Simulation summary

* D03 LaMg₃: phonons alone in r2SCAN, at 300 K electron λ_mfp (300 K, r2SCAN) 9.0 nm
* CuTh2N3 (Immm): r2SCAN+rVV10 mass density 9.49 g/cc, atomisation energy per atom 6.59 eV per atom
* HgNbS2 (P-6m2), wavelength: 633, thickness: 10: DFT (r2SCAN) smallest principal plasma frequency ħω_p 1.74 eV, principal plasma energy ratio ħω_p,mid/ħω_p,max 1, energy width ΔE of the transparent range above the lowest plasmon resonance 0.09 eV, optical reflectivity at a wavelength of 633 nm 27 %, Q_LSP (−ε′/ε″) at 633 nm 0.00, CIELAB lightness 61
* B1 Nb2 S2 (R3̄m): r2SCAN+D3 magnetic moment 0.00 Bohr magnetons per atom
* indium(I) bromide (InBr) (P4/nmm): r2SCAN, averaged at 300 K average hole effective mass 0.30 m_0
* Be3 Ru1 (I4/mmm): DFT (r2SCAN) enthalpy of formation -0.34 eV per atom
* ordered GeTe₀.₅Se₀.₅ (R3̄m): HSE06+D3 average volume per atom 23.1 Å^3/atom
* K2 Pt1 Se2 (Immm): r2SCAN+rVV10 static dielectric constant κ 8.6
* B1 Ca1 Na1 O3 (P2₁3): DFT (r2SCAN) mass density 2.33 g/cc, atomisation energy per atom 5.69 eV per atom
* ordered Cs₀.₅Rb₀.₅I (R3̄m), temperature: 300: PET-OMAD, anharmonic (SCPH) (on a structure that the potential relaxed and DFT didn't) static frequency of the softest supercell mode at 300 K from SCPH with an MLIP 15 cm⁻¹, static frequency of the softest cell-doubling mode at 300 K (SCPH, machine-learned potential) 20 cm⁻¹, degree of anharmonicity σ at 300 K from SCPH with a machine-learning potential 0.47, F_vib(300 K, SCPH, MLIP) -115.5 meV atom⁻¹, dynamical stabilization temperature (SCPH, machine-learned potential) 0.0 K
* Cu1 O1 Tl1 (Cmcm): r2SCAN+rVV10 enthalpy of formation -0.54 eV per atom
* monoclinic silver dimolybdate (P2₁/c): DFT (r2SCAN) computed Kane energy EP of the lowest direct interband transition 0.11 eV
* Br3 Cl1 Zn1 (P2₁/m): r2SCAN+rVV10 enthalpy of formation -0.71 eV per atom
* Mg1 Pb1 Te4 Zn2 (R3m): r2SCAN with spin-orbit coupling linear-in-k spin-splitting parameter of the valence band edge from r²SCAN 1.47 eV Å, valley splitting at the valence band maximum (r2SCAN) 0.000 meV
* β-platinum(IV) oxide (Pnnm), temperature: 600, doping: 21: DFT (r2SCAN) conductivity mass for n-type doping of 10²¹ cm⁻³ at 600 K 1.77 m_0, Nv*K* at 600 K for an electron density of 10²¹ cm⁻³ 7.2, n-type PF_max (600 K, τ = 10 fs) 89.7 μW/(cm K²), maximum n-type power factor along the best axis at 600 K (τ = 10 fs) 98.8 μW/(cm K²), hole conductivity effective mass at p = 10²¹ cm⁻³ and 600 K 1.72 m_0, hole complexity factor at 600 K and p = 10²¹ cm⁻³ 6.5
* K2NiF4-type rubidium tetrafluorozincate (I4/mmm): DFT (r2SCAN) (remark: without LO-TO splitting) highest optical phonon frequency at Γ 371 cm⁻¹
* Li5 Zn4 (P3̄m1): linear response in PBEsol electron-phonon coupling constant 0.45
* litharge (lead monoxide): HSE06+D3 enthalpy of formation -1.05 eV per atom [expt.: formation enthalpy -219.4 kJ/mol (298 K, Kubaschewski thermochemical tables)]
* Cd2 O4 Rb2 Sr1 (C2/m): hybrid DFT (HSE06) computed min. direct gap 2.67 eV
* Ba1 Na4 Te2 (Pm): r2SCAN+rVV10 enthalpy of formation -1.03 eV per atom
* Mg3 P4 Y2 (P3m1), temperature: 300, mass of: Y, mass: 159.0: Boltzmann equation in PET-MAD, on a structure that the potential relaxed and DFT didn't, with Y's mass set to 159 off-diagonal share of the phonon thermal conductivity at 300 K (BTE, machine-learned force field, mass of one atomic species changed) 5 %, proportion of heat-carrying phonon scattering due to 4-phonon interactions at 300 K (Peierls-Boltzmann equation, machine-learning force field, one element assigned a different mass) 8 %, mean free path above which phonons carry half of the heat at 300 K (Boltzmann transport equation, machine-learned potential, altered mass for one element) 51.6 nm
* ordered K₀.₆Na₀.₄F (I4/mmm): DFT (r2SCAN) magnetic moment 0.00 Bohr magnetons per atom
* Al2 Au2 Sr1 (P4/nmm): phonons alone in r2SCAN, at 300 K electron λ_mfp (300 K, r2SCAN) 6.2 nm
* Bi2 Yb1 (I4/mmm): r2SCAN+rVV10 mass density 9.78 g/cc, energy above the convex hull of competing phases 72 meV atom⁻¹, atomisation energy per atom 3.03 eV per atom, N(EF) 0.60 per eV per atom
* Ba2 H4 Ir1 (I4/mmm): DFT (r2SCAN) electrical resistivity due to phonon scattering at 300 K in the direction of highest conductivity, calculated with r²SCAN 12.88 micro-ohm cm, r2SCAN electrical resistivity anisotropy ratio (max/min) 9.93, phonon contribution to the resistivity at 77 K (Ziman formula, r2SCAN meta-GGA) 3.58 micro-ohm cm, phonon-limited temperature coefficient of resistivity α (r2SCAN, 300 K) 0.376 % per K, Drude momentum relaxation time at T = 300 K calculated with r²SCAN 28.7 fs, unscreened plasma frequency ωp from the r²SCAN functional 3.05 eV
* Bi1 O8 Pa2 Sb1 (I4̄m2): DFT (r2SCAN) (remark: without LO-TO splitting) highest optical phonon frequency at Γ 638 cm⁻¹
* MgSnSb2 (P-4m2): DFT (r2SCAN) magnetic moment 0.00 Bohr magnetons per atom
* Pd2 S3 Tl6 (P31m): r2SCAN+rVV10 magnetic moment 0.00 Bohr magnetons per atom
* CuAu-ordered GaSb₀.₅As₀.₅ (P4̄m2): hybrid DFT (HSE06) computed energy band gap 0.57 eV [expt.: GaSb0.5As0.5 (alloy, F-43m): band gap 0.81 eV]
* Cl3 Rh1 Te6 (R3̄c): r2SCAN+D4 enthalpy of formation -0.48 eV per atom
* PN2H (P212121): hybrid DFT (HSE06) computed min. direct gap 6.21 eV
* ThZrP2 (R-3m): DFT (PBEsol) electron-phonon-coupling-weighted log-average phonon energy 16.9 meV, λep⟨(ħω)²⟩ 177 meV², μ₀H_c(0 K) 0 mT